Simulation summary

At the SCAN level, the (110) surface of zinc-blende AlP (F-43m) (7.7 Å film) shows a theoretical direct gap Eg,dir of 2.077 eV. In experiments on bulk AlP (F-43m), the smallest direct gap is 3.62 eV (experimental value from Madelung's handbook).

According to r2SCAN, a neutral copper-on-aluminum antisite (site 5 of 5) in CuAl7 (P2/m) (supercell of 32 atoms, under copper-rich conditions) has a formation energy E_f of -0.25 eV.

At the PBEsol level, Cs2O6BrCl(010) (Cm) (9.6 Å thick) shows a mean nearest-neighbour (NN) spacing of 1.896 Å, a distance between the top and bottom atomic planes of the slab of 8.678 Å and a shortest interatomic distance of 1.492 Å.

According to LDA, a neutral zinc-on-magnesium antisite in MgZnSi2N4 (Pc) (32-atom host supercell) has a theoretical maximum gap around the Fermi energy of 3.673 eV and a theoretical gap between the highest occupied and lowest unoccupied levels of 3.673 eV.

According to r2SCAN, Ag3Al (Pmmn) has a density of electronic states g(E) within roughly 0.2 eV on either side of the Fermi level of 0.295 states/eV per atom.

At the RPBE level, an isolated sheet of α-GeSe (1-layer slab) shows a CBM depth below vacuum of 3.26 eV. Measurements on GeSe (Pnma) find an electron affinity of 4.27 eV (ionisation energy less the band gap).

According to r2SCAN+SOC, W substituting for Mo (site 1 of 2) in MoN (P63/mmc) (6.25% W) has a density of electronic states g(E) within roughly 0.4 eV on either side of the Fermi level of 0.397 states/eV per atom.

At the revPBE level, CuAuSn(100) (I4/mmm) (8.1 Å thick) (remark: doubtful: it includes the strain energy of another functional's geometry) shows a surface energy per unit area of 0.58 J m⁻².

According to HSE06@PBE, Ga3Al3P2As4 (P3m1) has a theoretical maximum gap around the Fermi energy of 1.766 eV and a theoretical gap between the highest occupied and lowest unoccupied levels of 1.766 eV.

According to HSE06, N substituting for O (site 1 of 2) in LiMnNbO4 (P4322) (1 in 16) (remark: doubtful) has a theoretical maximum gap around the Fermi energy of 1.299 eV.

At the PBEsol+D3(BJ) level, Br substituting for Se in CdZnSSe (P3m1) (1 in 9) (remark: doubtful: it includes the strain energy of another functional's geometry) shows a substitution energy of 0.47 eV.

According to PBEsol, a neutral tin vacancy defect in TaSiCSn (Pmm2) (32-atom host supercell) has a density of electronic states g(E) within roughly 0.4 eV on either side of the Fermi level of 0.451 states/eV per atom.

According to PBEsol, a (001) film of Ti2Zn (about 11 Å thick, with Hf for the outermost Ti) has an electron work function of 4.32 eV.

At the PBE level, Mo3Ni2 (C2/m) shows a formation energy from the elements of -0.02 eV per atom.

According to SevenNet-l3i5 (machine-learned potential), θ-Al2Cu has a mean atomic volume of 14.9 Å3/atom. Measurements on it find a volume of 14.96 Å³/atom (diffraction).

According to PET-MAD-S 1.6 (machine-learned potential), Ba4CdSnAs4 (Cm) has a mean atomic volume of 33.4 Å3/atom.

At the LAK level, gold on the lithium site (next to 1 Cd, 10 Li and 3 Zn) in ordered Li3Cd0.5Zn0.5 (R-3m) (1 out of 24) shows a density of electronic states g(E) within roughly 0.4 eV on either side of the Fermi level of 0.369 states/eV per atom.

According to LDA, HfTaCN (R3m) has a density of electronic states g(E) within roughly 0.4 eV on either side of the Fermi level of 0.282 states/eV per atom.

At the r2SCAN+rVV10 level, a neutral boron vacancy defect in RuB2 (Pmmn) (supercell of 24 atoms, under ruthenium-rich conditions) (remark: doubtful: it includes the strain energy of another functional's geometry) shows a formation energy E_f of 0.79 eV.

At the r2SCAN level, nitrogen on the oxygen site (6-fold site) in Sr2ZrTiO6 (I4/m) (4.17% N doping) shows a total spin moment ms of the cell of 1.001 Bohr magnetons and a maximum spin magnetic moment on a single atom of 0.494 Bohr magnetons.

According to PBE, Si substituting for As (site 1 of 6) in GaAlAs2 (P3m1) (1 in 18) has a theoretical maximum gap around the Fermi energy of 0.575 eV and a theoretical gap between the highest occupied and lowest unoccupied levels of 0.000 eV.

According to LDA, the (100) surface of CaFeCoP2 (I-4m2) (3.8 Å film) (remark: doubtful) has an electron work function of 4.15 eV.

According to r2SCAN+D4, the (100) surface of KAg2AsO4 (I-42m) (11.8 Å film) has a surface energy per unit area of 0.51 J m⁻².

According to PBEsol, the (10-10) surface of VMoC2 (R-3m) (3.5 Å film) has a density of electronic states g(E) within roughly 0.2 eV on either side of the Fermi level of 0.771 states/eV per atom.